We ran vdW-DF-cx on Pb2GaNbO6 (P4/mmm, No. 123) and found that its computed smallest direct gap is 1.209 eV.

When CoPt3Cu2 (P3m1, No. 156) (-4.5% biaxial strain in (11-20), no Poisson relaxation) is calculated with revPBE, the total magnetic moment per atom is 0.37 Bohr magnetons per atom.

When PbCaHf2O6 (P4/mmm, No. 123) is calculated with GGA-PBE (remark: doubtful), the hole effective mass (harmonic mean over directions) is 1.995 m_0.

We ran r2SCAN+SOC on L12 TaIr3 and found that its elastic stiffness coefficient c44 is 271.6 GPa, its Poisson's ratio ν_H in the Hill approximation is 0.234, its polycrystalline P-wave velocity is 5.525 km/s, its polycrystalline shear wave velocity is 3.255 km/s and its Debye characteristic temperature from elastic data is 437.4 K.

When Ta2ZrC3 (Immm, No. 71) (lattice fixed to that of Ta2TiC3) is calculated with r2SCAN meta-GGA, the density of electronic states g(E) within roughly 0.2 eV on either side of the Fermi level is 0.256 states/eV per atom.

We ran PET-MAD-S 1.6 (machine-learned potential) on Ta3WC2 (P-3m1) (P-3m1 order with 25% unlike pairs) and found that its polycrystalline shear wave velocity is 2.877 km/s and its Debye characteristic temperature from elastic data is 402.1 K.

When WMo6C7 (Cm, No. 8) is calculated with PET-OMat-S (machine-learned potential), the lowest zone-centre optic mode frequency (negative when imaginary) is 110.7 1/cm.

We ran SevenNet-0+D3(BJ) (machine-learned potential) on ordered In0.5Ga0.5YN2 (P-42m, No. 111) (-0.75% (100) biaxial strain) and found that its V/N is 15.8 Å³ per atom.

We ran SCAN on SrMnSi2 (I4/mmm, No. 139) (under an applied pressure of 2 GPa) and found that its spin polarization near E_F is -18.03 % and its largest local spin magnetic moment μ_spin is 2.629 μB.

When Co2FeMg (P4/mmm) is calculated with MACE-MPA-0 (machine-learned potential), the V/N is 12.7 Å³ per atom.

We ran r2SCAN meta-GGA on ordered Na0.5Li0.5AsF6 (R-3m, No. 166) (remark: doubtful) and found that its hole effective mass (harmonic mean over directions) is 4.986 m_0.

We ran r2SCAN+rVV10 on Mg2LiSc3In2 (P-4m2, No. 115) and found that its DOS at E_F is 0.701 states/eV per atom.

When TiSiO4 (P-42_1m, No. 113) is calculated with GGA-PBE, the V/N is 9.3 Å³ per atom.

In experiments on unstrained FeS2 (Pnnm), the highest zone-centre phonon is 455 cm⁻¹ (Raman scattering). When marcasite FeS2 (Pnnm, No. 58) (+1.6% strain applied along the [001] axis) is calculated with r2SCAN meta-GGA (remark: without LO-TO splitting), the highest Γ-point phonon frequency is 454 1/cm.

We ran HSE06@PBE on SiCO4 (P2) (-3.6% biaxial strain in the (010) plane, other dimensions held) and found that its computed smallest direct gap is 9.097 eV.

When cubic Laves phase Al2La (Fd-3m) is calculated with r2SCAN meta-GGA, the V/N is 22.3 Å³ per atom.